Hg1 N2 Si1 (#160), germanium replacing silicon (GeSi), 1 of 7 replaced | DFT-PBEsol | substitution energy 1.66 eV
Ga1 In1 Te2 (#123) | DFT-PBE | average DOS within approximately ±0.4 eV of the Fermi level 0.419 states/eV per atom
Co1 Fe1 Ga1 Mn1 (#216), neutral iron-on-gallium antisite defect (FeGa), simulation box of 32 atoms | DFT-PBEsol (remark: doubtful) | average DOS within approximately ±0.4 eV of the Fermi level 0.855 states/eV per atom | spin polarization near the Fermi level 63.30 % | total spin magnetic moment of the cell 29.11 μB | maximum local spin moment 2.771 μB
(010)-oriented Ge2 N2 O1 surface (#36), d_slab = 11.7 Å | HSE06@PBE | VBM depth below vacuum 7.52 eV
Cs2Pb2Cl3I2Br (Pmmm) | r²SCAN+SOC (remark: doubtful: it includes the strain energy of another functional's geometry) | energy of mixing ΔE_mix (reference states: Cs2Pb2Cl3Br3 and Cs2Pb2Cl3I3, both in space group Pmmm) 5.733 meV/atom
O16 Si3 Sn9 (#21), neutral missing tin atom (VSn) (site 2 of 3), 28-atom supercell, referenced to the pure elements | r²SCAN+rVV10 (remark: doubtful: it includes the strain energy of another functional's geometry) | defect formation enthalpy ΔHf 3.43 eV
O'3-sodium nickelate | LDA+U | maximum local spin moment 1.041 μB; vs measured: ordered moment 1 μB (monoclinic Jahn-Teller distorted layered structure, powder, for Ni, neutron diffraction)
Co6 Nb1 Ta1 (#123), copper replacing cobalt (CuCo) (next to 8 Co and 4 Ta), 16.7% Cu-doped | DFT (LDA) | total spin magnetic moment of the cell 0.002 μB | maximum local spin moment 0.001 μB
Cu3 Sn1 (#194) | DFT-PBE | lattice parameter along the a axis 5.599 angstrom | length of lattice vector c 4.301 angstrom | crystallographic density Dx 8.799 g/cm^3 | mean nearest-neighbour distance 2.647 angstrom | minimum interatomic distance 2.610 angstrom; vs measured: Cu3 Sn1 (orthorhombic Cu3Ti type, Pmmn): density 8.9 g/cm³
Co3 La1 Ni2 (#65) | DFT-PBEsol | mean atomic volume 13.7 Å^3/atom
Ge2 Ni1 Pt1 (#31) | DFT-PBE | average DOS within approximately ±0.2 eV of the Fermi level 0.332 states/eV per atom
Mg1 O3 Zn2 (#119), yttrium replacing magnesium (YMg), -2.4% (001) epitaxial strain, dopant fraction 1/5 | DFT-PBEsol | substitution energy -0.52 eV
CoNiSi4 (Pmmn) | DFT (LDA) | heat of formation -0.49 eV/atom
(100)-oriented rutile chromium dioxide surface (#136), d_slab = 4.4 Å | DFT-PBEsol | surface energy 1.14 J m⁻²
silicon dioxide (#5), fluorine replacing oxygen (FO) (site 5 of 5), 1 of 24 replaced | DFT-PBEsol | lattice parameter along the a axis 6.867 angstrom | lattice parameter b 7.645 angstrom | length of lattice vector c 6.664 angstrom | doped-site bond distance d_avg, averaged over the 2 nearest neighbours 1.856 angstrom | per-atom volume change ΔV/V0 -1.662 %
SrCaTi2O6 (I-42m), (100) surface, 8.2 Å film | DFT-r2SCAN | calculated minimum direct energy gap 2.855 eV